When LiAlO2 [I41/amd] is calculated with CHGNet 0.3.0 (machine-learned potential), the volume per atom is 8 A^3/atom. Experimentally, LiAlO2 (P41212) has a volume of 10.43 Å³/atom (345 K, diffraction).

We ran PET-OMat-S (machine-learned potential) on ordered Sn$_{0.2}$Si$_{0.8}$ [R-3m] (biaxial ε$_{∥}$ = -2.4%, (10-10) plane) and found that its volume per atom is 22 A^3/atom.

We ran r2SCAN on delafossite-type CuTaN$_{2}$ (biaxial ε$_{∥}$ = +1.6%, (10-10) plane) and found that its volume per atom is 13 A^3/atom. Experimentally, unstrained CuTaN2 (R-3m) has a volume of 12.38 Å³/atom (293 K, diffraction).

When δ-TiN is calculated with PBEsol, the volume per atom is 9 A^3/atom. As measured, TiN (Fm-3m) has a volume of 9.49 Å³/atom (diffraction).

When LaTaO$_{4}$ [I-4m2] is calculated with optB88-vdW, the volume per atom is 17 A^3/atom. In the lab, LaTaO4 (Cmc21) shows a volume of 13.61 Å³/atom (diffraction).

We ran PET-MAD-S 1.6 (machine-learned potential) on ordered In$_{0.75}$Al$_{0.25}$P [Amm2] (+2% axial strain in the [010] direction) and found that its volume per atom is 25 A^3/atom.

We ran PBEsol on Ti5Te2Se2 [C2/m] and found that its volume per atom is 19 A^3/atom.

When Fe$_{2}$CoPdNi$_{4}$ [Pmmm] (-2.25% axial strain in the [010] direction) is calculated with PBEsol, the volume per atom is 11 A^3/atom.

When Cd$_{3}$ZnS$_{3}$Se [Pm] (+1.5% axial strain in the [010] direction) is calculated with Stillinger-Weber (force field), the volume per atom is 24 A^3/atom.

When Li$_{2}$Pt$_{7}$Pd$_{7}$ [Cm] (biaxial ε$_{∥}$ = -1.6%, (010) plane) is calculated with PET-OMat-S (machine-learned potential), the volume per atom is 15 A^3/atom.

When ordered Sn$_{0.5}$Si$_{0.5}$O$_{2}$ [Cmmm] is calculated with WC, the volume per atom is 10 A^3/atom.

When BiVSe$_{4}$ [P-6m2] is calculated with PBE+D3(BJ), the volume per atom is 23 A^3/atom.

We ran PBE on Y$_{3}$AlN$_{4}$ [C2/m] and found that its volume per atom is 13 A^3/atom.

When CaO2 [I4/mmm] is calculated with vdW-DF-cx, the volume per atom is 12 A^3/atom.

We ran PBE+U on Cs2MnVF8 [P2/c] and found that its volume per atom is 18 A^3/atom.

When CuMnSb [I-4m2] (biaxial ε$_{∥}$ = -2%, (001) plane) is calculated with PBE, the volume per atom is 19 A^3/atom.

We ran PBEsol on TaNbCN [P3m1] and found that its volume per atom is 13 A^3/atom.

When GeBi$_{2}$S$_{2}$Te$_{2}$ [Cm] (at a pressure of 4 GPa) is calculated with PET-MAD-S 1.6 (machine-learned potential), the volume per atom is 28 A^3/atom.

We ran RPBE on WZ AlAs (-3.6% axial strain in the [11-20] direction) and found that its volume per atom is 24 A^3/atom. In the lab, unstrained AlAs (F-43m) shows a volume of 22.67 Å³/atom (diffraction).

When TiTaRu$_{2}$ [Fm-3m] is calculated with SevenNet-0 (machine-learned potential), the volume per atom is 15 A^3/atom.

We ran PBEsol on Fe$_{2}$Mn [I4/mmm] (-1.5% axial strain in the [110] direction) (remark: doubtful) and found that its volume per atom is 10 A^3/atom.

We ran PBE on InAl2P3 [Pmm2] (+2% uniaxial strain along [010]) and found that its volume per atom is 23 A^3/atom.

When BSb [F-43m] is calculated with r²SCAN+D4, the volume per atom is 18 A^3/atom.

We ran PBEsol on BaAl$_{4}$ [I4/mmm] (biaxial ε$_{∥}$ = +4.5%, (001) plane) and found that its volume per atom is 24 A^3/atom.

When TlInBi2 [P4/mmm] is calculated with SevenNet-0 (machine-learned potential), the volume per atom is 31 A^3/atom.

When ZrRuSi [P-62m] is calculated with PBEsol, the volume per atom is 16 A^3/atom. Experiment gives ZrRuSi (P-62m) a volume of 15.78 Å³/atom (diffraction).

When HfTaTi$_{2}$Si$_{4}$ [Pmm2] (at a pressure of 3 GPa) is calculated with MACE-MPA-0 (machine-learned potential), the volume per atom is 15 A^3/atom.

We ran PBE+D3(BJ) on w-AlN and found that its volume per atom is 10 A^3/atom. In the lab, it shows a volume of 10.43 Å³/atom (diffraction).

We ran PBEsol on Ni$_{3}$Sn$_{2}$Bi$_{2}$ [C2/m] and found that its volume per atom is 19 A^3/atom.

We ran rev-vdW-DF2 on 1T-PtS$_{2}$ [P-3m1] and found that its volume per atom is 18 A^3/atom. When it is measured, the volume is 18.26 Å³/atom (diffraction).

We ran GFN1-xTB (tight binding) on ordered PbS$_{0.2}$Te$_{0.8}$ [I4/mmm] (at a pressure of 1.5 GPa) and found that its volume per atom is 28 A^3/atom.

When ZrWMo$_{4}$N$_{6}$ [P3m1] (-3% axial strain in the [1-100] direction) is calculated with PBEsol, the volume per atom is 10 A^3/atom.